Task: estimate the HSE result for PbTi3O7 in P21/m.
Answer: calculated smallest direct band-gap energy Eg,dir 3.79 eV, density 5.77 g/cc and formation energy ΔEcp relative to the most competing phases -3 meV per atom
Measurements on it find a density of 5790 kg/m³ (monoclinic).

Q: What does r²SCAN give for Ti2NbAl5 in I4/mmm?
A: The magnetic moment is 0.0 Bohr magnetons per atom.

Q: What does r²SCAN give for Ti3Ge in I-4?
A: The cell volume per atom is 17 Å³ per atom.

Q: What does r2SCAN+rVV10 give for HgSnBi2 in No. 59?
A: The relative excess of the density of states just below the Fermi level over that just above is 0.70 % and the electronic density of states N(E) just above or just below EF, whichever is smaller is 0.44 per eV per atom.

Q: What does r²SCAN give for LaZnSn in No. 194?
A: The cell volume per atom is 26 Å³ per atom.

Task: estimate the r²SCAN result for erlichmanite (osmium disulfide).
Answer: heat of formation -0.5 eV atom⁻¹
As measured, it has a formation enthalpy of -35 kcal/mol, or -0.506 eV/atom (298 K).

Task: estimate the r²SCAN result for rutile palladium dioxide.
Answer: heat of formation -0.4 eV atom⁻¹

Q: What does r²SCAN give for Sr2AuSb in No. 225?
A: The cell volume per atom is 31 Å³ per atom.

Q: What does r²SCAN give for the (20-1) surface of Lu2MnSn2 in C2/m?
A: The work function Φ is 3.5 eV.

Task: estimate the r²SCAN result for Mn11Ge8 in Pnma.
Answer: bulk modulus B 80 GPa

Task: estimate the r2SCAN+rVV10 result for K2NiF4-type Sr2ZrO4.
Answer: bulk modulus B 132 GPa

Q: What does r²SCAN give for the (113) TaFePd6 surface in No. 123?
A: The surface energy γ is 1.8 J m⁻².

Task: estimate the HSE result for antifluorite lithium telluride.
Answer: calculated band gap Eg 3.2 eV

Q: What does r2SCAN+rVV10 give for calcium nitride bromide in No. 166?
A: The shear modulus is 42 GPa and the modulus of elasticity is 104 GPa.

Task: estimate the r2SCAN, at 300 K with vibrations result for barium copper sulfur fluoride in No. 129.
Answer: r2SCAN volume at room temperature including vibrational effects 19.43 Å³ per atom

Q: What does HSE give for Cd5TeS4 in P3m1?
A: The calculated band gap Eg is 0.6 eV.
Measurements on CdS0.8Te0.2 (alloy, wurtzite, P63mc) find an optical gap of 2.0 eV (film, direct allowed transition, optical transmission).

Task: estimate the HSE06 with spin-orbit coupling result for PbSnTe2 in R-3m.
Answer: Eg,dir − Eg (HSE06+SOC) 0.00 eV and HSE06 band gap reduction due to spin-orbit coupling 0.59 eV

Q: What does r²SCAN give for the (110) Nb3Al2 surface in No. 139?
A: The surface energy γ is 1.8 J m⁻².

Q: What does spin-polarised G0W0 from HSE06 give for La4CoO8 in No. 65?
A: The E(lowest unoccupied d) − E_CBM (G₀W₀/HSE06) is 0.00 eV.

Task: estimate the r²SCAN result for sodium sulfide in No. 194.
Answer: cell volume per atom 20 Å³ per atom
In the lab, Na2S (Fm-3m) shows a volume of 23.39 Å³/atom (diffraction).

Task: estimate the r²SCAN result for TaPt3 in No. 59.
Answer: bulk modulus B 284 GPa

Q: What does HSE06, on the structure from r2SCAN+U give for CoGa2O4 in Fd-3m?
A: The ion-clamped dielectric constant is 3.80.

Q: What does r²SCAN give for Li2SrCl4 in No. 122?
A: The magnetic moment is 0.0 Bohr magnetons per atom.

Task: estimate the r2SCAN+rVV10 result for MgSc2Te4 in Fd-3m.
Answer: magnetic moment 0.0 Bohr magnetons per atom

Task: estimate the r2SCAN+rVV10 result for Cs2ZnTe2 in Ibam.
Answer: heat of formation -1.1 eV atom⁻¹

Q: What does r²SCAN give for spinel MnRh2O4?
A: The density is 6.76 g/cc, the formation energy ΔEcp relative to the most competing phases is 46 meV per atom and the atomisation energy per atom is 4.88 eV atom⁻¹.

Q: What does r²SCAN give for TiSn9O20 in No. 12?
A: The bulk modulus B is 210 GPa.

Task: estimate the r²SCAN result for La2NiGa in No. 11.
Answer: magnetic moment 0.0 Bohr magnetons per atom

Q: What does r2SCAN+rVV10 give for Ge4Sb2Te7 in R-3m?
A: The magnetic moment is 0.0 Bohr magnetons per atom.

Task: estimate the r²SCAN result for the (0001) Ca2SeBr2 surface in No. 164.
Answer: IP 7.0 eV

Task: estimate the HSE result for Mg3Al2Se6 in No. 166.
Answer: calculated smallest direct band-gap energy Eg,dir 2.18 eV

Q: What does r²SCAN give for FeNiSb4 in No. 4 (spin polarization neglected)?
A: The density is 8.15 g/cc, the atomisation energy per atom is 3.27 eV atom⁻¹ and the density of states at the Fermi energy is 0.076 per eV per atom.
Experiment gives Fe0.5Ni0.5Sb2 (alloy, loellingite, Pnnm) a density of 8.12 g/cm³.